## CaTiN2 (P4/nmm)
HSE06 results
calculated smallest direct gap: 1.94 eV

## Ag$_{2}$ZnFe$_{2}$S$_{5}$ (Cc)
r²SCAN results
calculated smallest direct gap: 0.84 eV

## KMoSe2 (P-1)
r²SCAN results
calculated smallest direct gap: 0.39 eV

## Rb$_{6}$AuO$_{2}$I (Fm$\bar{3}$m)
HSE06 results
calculated smallest direct gap: 1.86 eV

## Ni3TeO6 (R3)
r²SCAN+U results
calculated smallest direct gap: 2.44 eV
observed: band gap = 2.6 eV (single crystal, optical transmittance)

## KGaH$_{4}$ (I4$_{1}$/amd)
HSE06 results
calculated smallest direct gap: 5.57 eV
mass per unit volume: 2.04 g/cm^3
energy above the lowest-energy combination of other phases: 12 meV/atom

## RbMnCl4 (P21/c)
r²SCAN+U+rVV10 results
calculated smallest direct gap: 1.31 eV

## Na$_{5}$GaO$_{4}$ (Pmmn)
HSE06 results
calculated smallest direct gap: 3.92 eV

## RbBi$_{2}$IF$_{6}$ (P$\bar{3}$m1)
HSE06 results
calculated smallest direct gap: 4.09 eV

## rock-salt SrSe (Fm$\bar{3}$m)
HSEsol results
calculated smallest direct gap: 3.59 eV
mass per unit volume: 4.63 g/cm^3
energy above the lowest-energy combination of other phases: -486 meV/atom
observed: smallest direct gap = 4.47 eV (NaCl structure, 2 K, at X), density = 4.54 g/cm³

## Bi$_{2}$O$_{2}$S (Pnnm)
r²SCAN+rVV10 results
calculated smallest direct gap: 1.56 eV

## KTaSe$_{3}$ (P6$_{3}$mc)
HSE06 results
calculated smallest direct gap: 0.22 eV

## NaLaS$_{2}$ (I4$_{1}$/amd)
r²SCANh results
calculated smallest direct gap: 3.39 eV
mass per unit volume: 3.68 g/cm^3
energy above the lowest-energy combination of other phases: -59 meV/atom

## Na$_{2}$HgHfF$_{8}$ (I$\bar{4}$)
HSE06 results
calculated smallest direct gap: 5.70 eV

## hexagonal Ba2CrRuO6 (barium chromium ruthenium oxide) (P-6m2)
r²SCAN+U results
calculated smallest direct gap: 1.10 eV

## ZnBe$_{2}$O$_{3}$ (Cmc2$_{1}$)
r²SCANh results
calculated smallest direct gap: 5.57 eV
mass per unit volume: 4.47 g/cm^3